DFT results

C₁₆H₁₄IN₃O₂ (P1, #1) by r²SCAN+D3(BJ) -> length of lattice vector a 4.020 Å, b-axis lattice constant 7.231 Å, c lattice constant 12.89 Å, mass density 1.813 g/cm³, mean distance to the closest neighbouring atom 1.193 Å [experiment: a = 4.119, b = 7.3, c = 13.126 Å (293 K, X-ray diffraction, on the paper's own axes)]
ZrPt₄S₇Se₃ (P3m1, #156), +0.8% isotropic strain within the (0001) plane by r²SCAN+rVV10 -> length of lattice vector a 3.649 Å, c lattice constant 26.22 Å, mass density 7.321 g/cm³, mean distance to the closest neighbouring atom 2.462 Å, shortest S nearest-neighbour distance 2.410 Å, longest center-to-vertex distance in the S coordination polyhedron 2.555 Å
VPt₃ (P6₃/mmc, #194), spin polarization neglected by DFT-r2SCAN -> length of lattice vector a 5.475 Å, c lattice constant 4.512 Å, mass density 18.04 g/cm³, mean distance to the closest neighbouring atom 2.694 Å
Mg₂In₃ (R3̄m, #166) by DFT-r2SCAN -> length of lattice vector a 3.397 Å, c lattice constant 35.66 Å, mass density 5.495 g/cm³, mean distance to the closest neighbouring atom 3.062 Å, shortest In nearest-neighbour distance 3.049 Å, longest center-to-vertex distance in the In coordination polyhedron 3.397 Å
tetragonal SiS₂ by DFT-HSE06 -> length of lattice vector a 5.593 Å, c lattice constant 8.669 Å, mass density 2.258 g/cm³, mean distance to the closest neighbouring atom 2.136 Å, shortest S nearest-neighbour distance 2.136 Å, longest center-to-vertex distance in the S coordination polyhedron 2.136 Å [experiment: a = 5.42, c = 8.718 Å (X-ray diffraction); SiS2 (Ibam): density = 2 g/cm³]
Zr₂PdMn₃Al₂ (P3m1, #156), FM ordering by DFT-r2SCAN -> length of lattice vector a 4.332 Å, c lattice constant 8.543 Å, mass density 6.070 g/cm³, mean distance to the closest neighbouring atom 2.640 Å
TaCo₂ (Fd3̄m, #227) by DFT-PBEsol -> length of lattice vector a 6.643 Å, mass density 13.54 g/cm³, mean distance to the closest neighbouring atom 2.484 Å, shortest Ta nearest-neighbour distance 2.754 Å, longest center-to-vertex distance in the Ta coordination polyhedron 2.877 Å [experiment: a = 6.765 Å (MgCu2 type); TaCo2 (α, MgZn2 type, P63/mmc): density = 12.73 g/cm³ (X-ray density, X-ray diffraction)]
HfCoGe (Pnma, #62), -2.4% isotropic strain within the (001) plane by DFT-r2SCAN -> length of lattice vector a 6.290 Å, b-axis lattice constant 3.793 Å, c lattice constant 7.294 Å, mass density 11.83 g/cm³, mean distance to the closest neighbouring atom 2.471 Å, shortest Co nearest-neighbour distance 2.353 Å